DFT results

## GaAl2PSb2 in Imm2, (100) surface, 4.2 Å film
GW (G0W0@r2SCAN) results
calculated smallest direct gap: 3.203 eV

## SrTiO3 (strontium titanium trioxide) in R-3
r2SCAN+D3(BJ) results
calculated smallest direct gap: 4.168 eV
measured: SrTiO3 (cubic perovskite, Pm-3m): smallest direct gap = 3.75 eV (Γ-Γ)

## PbVO3Cl(001) slab in Pnma, 10.7 Å film
TM results
calculated smallest direct gap: 2.028 eV
measured: bulk PbVO3Cl (Pnma): band gap = 2.25 eV (powder, diffuse reflectance)

## La2Zr2O5Te2 in I4/mmm, (101) surface, 12.2 Å film
HSE06 results
calculated smallest direct gap: 1.578 eV

## Ge6SiC(010) slab in Cm, 9.4 Å film
HSE06 results
calculated smallest direct gap: 0.571 eV

## alpha-sodium metathioantimonite(001) slab, 5.7 Å film
PBEsol+D3 results
calculated smallest direct gap: 1.097 eV
measured: NaSbS2 (alloy, Fm-3m): smallest direct gap = 2.0 eV (film, optical absorption)

## Cu2GeS3 (copper germanium sulphide) in Fdd2, (010) surface plane, 11.2 Å film
HSE12s results
calculated smallest direct gap: 1.703 eV
measured: bulk Cu2GeS3 (Cc): band gap = 1.65 eV (powder, 295 K, quantum-efficiency edge)

## ordered Mg0.2Cd0.8S0.6Te0.4(100) slab in I-4m2, 6.5 Å film
HSE12s results
calculated smallest direct gap: 2.044 eV

## CaLa2ZrO6(10-10) slab in R-3, 5.2 Å film
HISS+SOC results
calculated smallest direct gap: 4.654 eV

## ordered W0.5Mo0.5S1.5Se0.5 in C2/m, 2D form, 2 layers
HSEsol results
calculated smallest direct gap: 1.981 eV
mh* (harmonic average over directions): 1.161 mₑ

## ordered In0.2Al0.8P0.4As0.6 in Cm
HISS results
calculated smallest direct gap: 2.951 eV
mh* (harmonic average over directions): 0.303 mₑ

## KSnFI2 in P21/m
HSE06+D3 results
calculated smallest direct gap: 3.353 eV